First-principles data

C15 LaOs2 [Fd-3m] | MACE-MPA-0 (machine-learned potential) | volume: 19 Å³ per atom; vs experimental value: volume = 19.29 Å³/atom (diffraction)
hexagonal GaAlSe2 [P-6m2], (0001) plane strained biaxially by -2% | r²SCAN+D3(BJ) | conduction-band effective mass: 0.60 m0
cubic DyPtPb [F-43m] | PBEsol+SOC (remark: not the ground state) | electronic DOS in a window of about ±0.2 eV centered on the Fermi energy: 3.082 states/eV per atom | largest single-site spin moment (m_max): 4.626 μB | magnitude of the largest atomic orbital magnetic moment: 3.189 μB
rhombohedral Pt2Cu2Zn [R-3m] | PET-OMat-S (machine-learned potential) (remark: without LO-TO splitting) | highest phonon wavenumber at q = 0 (without LO–TO splitting): 233 1/cm
pyrite-type PbO2 [Pa-3], +2% uniaxial strain along [111] | SevenNet-0 (machine-learned potential) | volume: 14 Å³ per atom; vs experimental value: unstrained PbO2 (P42/mnm): volume = 13.88 Å³/atom (diffraction)
trigonal Sn2WMoS8 [P3m1] | r²SCAN0 (remark: doubtful: the step to a band edge, which was taken from another method's bands, may not hold here) | computed minimum vertical band gap: 2.156 eV
TiMnRh2 [P4/mmm] | r²SCAN+SOC (remark: not the ground state) | computed Eg: 0.0 eV
trigonal Mg2Hg2SSe3 [P3m1] | r2SCAN meta-GGA | computed minimum vertical band gap: 0.555 eV